Q: What does GW (G₀W₀@r²SCAN) give for CaZn3Te4 in P-4m2?
A: The computed energy gap is 2.3 eV.

Q: What does DFT (LDA) give for ZnCdSSe in #8 (at 1.5 GPa)?
A: The computed energy gap is 0.9 eV.
Experimentally, Cd0.5Zn0.5S0.5Se0.5 (wurtzite, P63mc) has a band gap of 2.43 eV (film, 300 K, optical transmission).